Simulation summary

* Rh5Gd3B2 in P4/mbm: PBE+U cell length a 9.930 Å, c-axis length 3.285 Å
* InAgOS in P3m1, external pressure of 2 GPa: DFT-PBE cell length a 3.735 Å, c-axis length 6.496 Å, mass density 5.729 g/cm3, average nearest-neighbor distance ⟨d_NN⟩ 2.315 Å, minimum first-shell coordination distance d_min of O 2.213 Å, maximum first-shell bond length around oxygen 2.405 Å
* Ti2S3Te in P3m1, +2% biaxial strain in the (0001) plane: PBE+D3(BJ) cell length a 3.431 Å, c-axis length 12.08 Å, mass density 4.309 g/cm3, average nearest-neighbor distance ⟨d_NN⟩ 2.495 Å, minimum first-shell coordination distance d_min of S 2.381 Å, maximum first-shell bond length around sulfur 2.474 Å
* WSnSe4 in P-6m2, -2.4% biaxial strain in the (0001) plane: rev-vdW-DF2 cell length a 3.424 Å, c-axis length 13.49 Å, mass density 7.501 g/cm3, average nearest-neighbor distance ⟨d_NN⟩ 2.668 Å, minimum first-shell coordination distance d_min of Se 2.570 Å, maximum first-shell bond length around selenium 2.766 Å
* Mo2SSe3, freestanding sheet: DFT-PBEsol cell length a 3.234 Å, length of lattice vector b 5.598 Å, average nearest-neighbor distance ⟨d_NN⟩ 2.452 Å, thickness between the outermost atoms 3.378 Å, minimum first-shell coordination distance d_min of Se 2.510 Å, maximum first-shell bond length around selenium 2.522 Å
* AlBiO3 in R3m, (0001) in-plane biaxial strain of -2%: DFT-PBE cell length a 5.312 Å, c-axis length 6.838 Å, mass density 8.466 g/cm3, average nearest-neighbor distance ⟨d_NN⟩ 1.948 Å, minimum first-shell coordination distance d_min of Al 1.862 Å, maximum first-shell bond length around aluminum 1.970 Å [lab value: unstrained AlBiO3 (perovskite, R3c): density 8.201 g/cm³ (from unit-cell volume)]
* AlInCu2O4 in P-3m1, external pressure of 1.5 GPa: DFT-PBE cell length a 3.095 Å, c-axis length 11.65 Å, mass density 5.718 g/cm3, average nearest-neighbor distance ⟨d_NN⟩ 1.915 Å, minimum first-shell coordination distance d_min of O 1.858 Å, maximum first-shell bond length around oxygen 2.004 Å
* Zr3CaSr2O9 in P4/mmm, external pressure of 4.5 GPa: DFT-r2SCAN cell length a 4.104 Å, c-axis length 12.31 Å, mass density 5.071 g/cm3, average nearest-neighbor distance ⟨d_NN⟩ 2.217 Å
* Fe5NaF12 in Cmmm: PBE+U cell length a 6.826 Å, length of lattice vector b 6.913 Å, c-axis length 9.821 Å
* mercury(I) oxide in Pn-3m, external pressure of 0.5 GPa: DFT-r2SCAN cell length a 5.175 Å, mass density 9.995 g/cm3, average nearest-neighbor distance ⟨d_NN⟩ 2.241 Å, minimum first-shell coordination distance d_min of Hg 2.241 Å, maximum first-shell bond length around mercury 2.241 Å, ΔV/V_0 -0.957 %
* NbSiC2 in P3m1, uniaxial strain ε = +1.5% along [1-100]: DFT-PBEsol cell length a 3.221 Å, c-axis length 16.44 Å, mass density 4.935 g/cm3, average nearest-neighbor distance ⟨d_NN⟩ 1.957 Å, minimum first-shell coordination distance d_min of Nb 2.036 Å, maximum first-shell bond length around niobium 2.159 Å
* CaMn2Sb2 in P-3m1: DFT-PBEsol cell length a 4.355 Å, c-axis length 7.368 Å, mass density 5.398 g/cm3, average nearest-neighbor distance ⟨d_NN⟩ 2.706 Å, minimum first-shell coordination distance d_min of Sb 2.594 Å, maximum first-shell bond length around antimony 2.695 Å [lab value: a = 4.52, c = 7.456 Å (single crystal, 120 K, single-crystal XRD)]